compound, space group, system, experimental value, method, net moment [μB/atom]
Na2Li3VO5, C2/c, -, -, r²SCAN, 0.00
cubic Ru-Ni-Ga compound RuNi2Ga, Fm-3m, -, -, PBE+rVV10L, 0.30
orthorhombic W-Ru-Ir-Co compound WRuIrCo, Pmmm, in the NbRuIrCo lattice, -, LDA, 0.00
orthorhombic Eu-Zn-Sn compound EuZnSn, Immm, -, -, r2SCAN+D3(BJ), 2.38
trigonal Co-Pd-Pt-Ni compound Co2PdPtNi2, P3m1, -, -, PBE+rVV10L, 0.91
ScV3CdO8, Cmc21, -, -, r²SCAN, 0.00
manganese bromide MnBr2, -, "two-dimensional structure, ε_biax = +0.5% in plane", -, r2SCAN0, 1.67
LiMg2Mn3O8, R3m, at 10 GPa, -, PBEsol, 0.57
half-Heusler MnNiSb, F-43m, -, saturation moment per atom 1.283 μB, r²SCAN, 1.35
tetragonal hafnium vanadium oxide HfVO4, P4/mmm, -, -, r²SCAN, 0.17
cubic cobalt chromium oxide CoCr2O4, F-43m, -1.5% isotropic strain within the (111) plane, "unstrained CoCr2O4 (normal cubic spinel, Fd-3m): saturation moment per atom 0.01143 μB (single crystal, magnetometry)", PBE, 0.86
tetragonal Fe-Co-Pd compound FeCoPd, I4mm, -, -, WC, 1.58